Calculated properties

We ran HSE06 on ThB2O5 (I-42d) and found that its average volume per atom is 9.6 Å³/atom. In experiments on ThB2O5 (C2/c), the volume is 12.59 Å³/atom (diffraction). When Ta$_3$Fe$_4$AlSb$_2$ (Imm2, no. 44) is calculated with HSE06, the theoretical band gap E$_g$ is 1.12 eV. When interstitial hydrogen (H$_\text{i}$) in Ag$_2$ZnSiTe$_4$ (I$\bar{4}$, no. 82) is calculated with the study of a defect (r2SCAN, against HSE06's band edges), the defect formation enthalpy at mid-gap E$_F$ under the growth conditions most favourable to the defect is 1.61 eV. We ran r2SCAN on CrMn$_7$Si$_2$B$_3$ (Pmmn, no. 59) and found that its maximum local magnetic moment is 3.14 μ_B, its μ$_{0M}$ is 0.92 T and its Fermi-level spin polarization magnitude is 44 %. When Hf2Pt2SnGe (R3m) is calculated with HSE06, the theoretical band gap E$_g$ is 1.33 eV. We ran r2SCAN on Fe$_3$Co$_4$Zn (R$\bar{3}$m, no. 166) and found that its G-modulus is 106 GPa and its E is 269 GPa. When the (111) surface of NiGe2 (P4/mbm) (no spin) is calculated with r2SCAN, the E$_{vac}$ − E$_F$ is 4.74 eV. We ran the Wannier-Mott model (on r2SCAN's masses and permittivity) on CaMg$_2$Zr$_3$N$_6$ (Fddd, no. 70) (remark: by the Wannier-Mott model) and found that its theoretical exciton binding energy E$_b$ accounted for in the optical band gap is 0.03 eV. When Sc2VN3 (I4/mmm) is calculated with r2SCAN, the E$_f$ is -1.82 eV per atom. When As$_2$O$_5$ (P4$_1$2$_1$2, no. 92) is calculated with HSE06, the theoretical band gap E$_g$ is 3.79 eV. We ran r2SCAN on ThAl2 (I41/amd) and found that its degree of current spin polarization (negative when minority-spin dominated) is 0.00 %, its minimum plasma frequency over all directions is 1.48 eV, its ħω_p (largest principal component) is 1.63 eV, its bulk resistivity times mean free path, ρ$_{0λ}$ is 102.6 10⁻¹⁶ Ω m², its ρ × λ (best axis) is 98.2 10⁻¹⁶ Ω m² and its resistivity times electron mean free path along the axis where the product is largest is 112.6 10⁻¹⁶ Ω m². We ran r2SCAN on ZrTaBe$_2$Si$_2$ (P$\bar{3}$m1, no. 164) and found that its average volume per atom is 13.6 Å³/atom. We ran BEEF-vdW on ScHfZr$_3$C$_4$Sb (P6$_3$mc, no. 186) (compare: mixture) and found that its E$_f$ (BEEF-vdW) is -0.831 eV per atom, its BEEF-vdW ensemble spread in E$_{form}$ is 0.187 eV per atom, its ensemble uncertainty of the reaction energy for formation from the competing phases is 23 meV per atom and its fraction of the ensemble in which it is lower in energy than the mixture of competing phases is 3 %. When GeSeS (C2/c, no. 15) is calculated with r2SCAN+D4, the average volume per atom is 26.2 Å³/atom. We ran r2SCAN on AuInSe$_2$ (R$\bar{3}$m, no. 166) and found that its E$_f$ is -0.42 eV per atom. When the (110) face of HfZrC$_2$ (P4/mmm, no. 123) is calculated with the study of adsorption in HSE06+D4 (starting from r2SCAN's structures), the H* adsorption energy ΔE$_{ads}$ (hybrid DFT, HSE06+D4) is -0.74 eV, the N* adsorption energy ΔE$_{ads}$ (hybrid DFT, HSE06+D4) is -0.13 eV and the ΔE_H* − ΔE_N* at the HSE06-D4 level is -0.61 eV. When the (001) face of Ni$_6$B$_5$ (C2/c, no. 15) is calculated with the study of adsorption in HSE06+D4 (starting from r2SCAN's structures), the H* adsorption energy ΔE$_{ads}$ (hybrid DFT, HSE06+D4) is -0.58 eV, the ΔE$_{ads}$(CO) at the HSE06-D4 level is -1.64 eV and the HSE06+D4 adsorption energy difference ΔE_H* − ΔE_CO* is 1.05 eV. When NaTiBi (I4/mmm) is calculated with r2SCAN+rVV10 (remark: the magnetic order is undecided), the net magnetic moment μ is 0.46 Bohr magnetons per atom. When beta-Mn-type Mo$_3$Al$_2$C is calculated with HSE06, the net magnetic moment μ is 0.00 Bohr magnetons per atom. We ran r2SCAN+rVV10 on Li$_{10}$PbHg$_5$Sn$_4$Te$_{20}$ (I222, no. 23) and found that its bulk modulus B$_0$ is 29 GPa. We ran r2SCAN on the (101) surface of Ag7AuP8N16 (P-4) (remark: may be polar) and found that its surface energy per unit area is 1.49 J/m². We ran r2SCAN on MgSi2C2 (R-3m) and found that its E$_f$ is -0.15 eV per atom. We ran r2SCAN+rVV10 on CuRh$_2$Te$_4$ (C2/m, no. 12) and found that its theoretical density is 8.40 g/cm^3, its E$_{hull}$ (compound itself excluded from the hull) is 52 meV per atom, its cohesive energy (E$_{coh}$) is 4.04 eV per atom and its Fermi-level density of states is 0.30 per eV per atom. When Mg$_4$Ir$_7$As$_6$ (Im$\bar{3}$m, no. 229) is calculated with RPBE, the adsorption energy of atomic carbon at the GGA-RPBE level is 2.65 eV.